DFT results

r2SCAN+U predicts that NaCr2O4 (P21/m) has an E_form of -2.17 eV per atom.
r²SCAN gives Rh2VGe (I4/mmm) an E_form of -0.54 eV per atom.
r2SCAN+rVV10 gives PrHfAs (P4/nmm) an E_form of -1.05 eV per atom.
r²SCAN predicts that SrMnIrO6 (P312) has an E_form of -1.80 eV per atom.
r2SCAN+rVV10 gives CsLuO2 (P63/mmc) an E_form of -2.95 eV per atom.
r²SCAN predicts that MgMnNi4 (F-43m) has an E_form of -0.17 eV per atom.
r²SCAN predicts that K6Na2OSe (Fm-3m) has an E_form of -0.64 eV per atom.
r2SCAN+rVV10 predicts that (H3O)2Sr(SO4)2 (C2) has an E_form of -1.56 eV per atom.
r²SCAN gives YNi2Al3 (P6/mmm) an E_form of -0.69 eV per atom.
r²SCAN predicts that LiFeO2 (P41212) has an E_form of -1.92 eV per atom. When LiFeO2 (alloy, Fm-3m) is measured, the formation enthalpy is -750.7 kJ/mol, or -1.945 eV/atom (solution calorimetry).
r2SCAN+rVV10 gives Ti2RhIrSn2 (P21/m) (no spin) an E_form of -0.53 eV per atom.
r2SCANh gives Mg2P3I (C2/c) an E_form of -0.67 eV per atom.
r²SCAN predicts that Co7Al (P-6m2) has an E_form of -0.04 eV per atom.
r²SCAN gives inverse spinel Mg2TiO4 (Imma) an E_form of -3.14 eV per atom. As measured, Mg2TiO4 (Fd-3m) has a formation enthalpy of -2164 kJ/mol (298 K).
r²SCAN gives Mn5FeCo2As2 (P42/mmc) an E_form of -0.21 eV per atom.
r²SCAN predicts that LuCoGa (P-62m) has an E_form of -0.40 eV per atom.